ZnMg<sub>2</sub>As<sub>2</sub> (No. 156)
functional: r²SCAN
theoretical band-gap energy: 0.98 eV

SnI<sub>2</sub>·2H<sub>2</sub>O (No. 42)
functional: rev-vdW-DF2
theoretical smallest direct band-gap energy E<sub>g</sub>,dir: 2.53 eV

LiNiZnSb (F-43m)
functional: r²SCAN
density: 7.20 g/cm^3
energy relative to competing phases: 176 meV/atom
crystal binding energy relative to isolated atoms: 2.80 eV/atom
DOS at the Fermi level: 0.25 per eV per atom

ZrYF<sub>7</sub> (No. 11)
functional: r²SCAN
formation energy from the elements: -4.22 eV/atom

SbTe2 (P-3m1)
functional: vdW-DF3-opt2
volume per atom: 32.0 Å3/atom

AuK<sub>2</sub>H<sub>3</sub> (No. 15)
functional: r2SCAN with independent particles and HSE06's gap
theoretical maximum solar cell efficiency for a film 50 nm thick: 6.5 %

Ca<sub>3</sub>BC<sub>2</sub> (No. 136)
functional: GGA-PBEsol
volume per atom: 16.8 Å3/atom

BaKP (No. 194)
functional: r2SCAN+rVV10
magnetization M: 0.00 μB per atom

InPd<sub>2</sub>Na (No. 225)
functional: r²SCAN
volume per atom: 17.1 Å3/atom

PbSeO<sub>3</sub> (No. 160)
functional: r2SCAN+rVV10
magnetization M: 0.00 μB per atom

Ag<sub>7</sub>Li (No. 225)
functional: PBEsol, fully quasi-harmonic
mean linear thermal expansion coefficient at 300 K (full QHA, PBEsol): 20.7 10⁻⁶/K

Pt<sub>2</sub>Pr<sub>2</sub>Te (No. 166)
functional: r2SCAN+rVV10, from the Fermi surface
average plasma frequency: 0.54 eV

GdF3 (P63/mmc)
functional: r²SCAN
remark: the magnetic order is undecided
largest site-resolved magnetic moment: 6.88 μ_B
saturation magnetisation μ_0M_s: 1.69 T
ferromagnetic stabilization energy relative to the lowest competing magnetic order: 0.0 meV per magnetic atom
measured: GdF3 (Pnma): saturation moment per atom 1.75 μB (powder, 2 K, VSM magnetometry)

ZrCl<sub>3</sub> (No. 193)
functional: r2SCAN, for the best-conducting or the mean polarisation
ħω at interband Im ε = 1 (best-conducting or mean polarization): 0.41 eV
energy of the lowest-lying plasmon mode for the most conducting or the mean polarization: 2.41 eV

Tl<sub>5</sub>InP<sub>2</sub>O<sub>8</sub> (No. 1)
functional: r2SCAN+rVV10
volume per atom: 18.4 Å3/atom

stannite SnCdCu<sub>2</sub>S<sub>4</sub>
functional: r²SCAN
hole effective mass in the heaviest direction: 1.01 mₑ
VB1–VB2 splitting at the VBM: 0.02 eV
minimum energy separation to the next conduction band for states near the CBM: 1.90 eV
smallest energy separation to the next band among states near the valence band maximum: 0.00 eV
splitting between the spin-up and spin-down conduction band minima: 0.00 eV
energy separation between the VBM and the opposite-spin valence band edge: 0.00 eV